Simulation summary

B2 AlCo (Pm-3m) by optB88-vdW -> bulk elastic modulus 182 GPa; vs observed: bulk modulus 162 GPa (CsCl type)
cubic SrTiO3 (Pm-3m), Hf substituting for Ti, 1 in 7 by MACE-MPA-0 (machine-learned potential) -> energy of substitution -1.00 eV
orthorhombic In2PBr (Pmn21, #31), two-dimensional (2D) nanosheet, number of layers: 2 by LDA -> electron affinity χ 5.62 eV
PtAg3 (Pm-3m), (111) surface, 9.3 Å film by GGA-PBE (remark: doubtful: it includes the strain energy of another functional's geometry) -> surface energy σ 0.87 J/m²
face-centered cubic rhodium, (111) surface plane, 8.7 Å thick layer by GGA-PBE -> theoretical E_gap 0.00 eV; vs observed: bulk Rh (Fm-3m): band gap 0 eV (a metal, no gap)
WMo2Si6 (C222), (001) surface, 19.7 Å film by GGA-PBEsol -> surface energy σ 2.22 J/m²
orthorhombic tin monoxide (Pmn21, #31) by HSE06@PBE -> theoretical E_gap 2.16 eV; vs observed: SnO (P4/nmm): band gap 0.7 eV
beta-GaS (P63/mmc), sheet, 3 layers by LDA -> cleavage energy Ecl 0.14 J/m²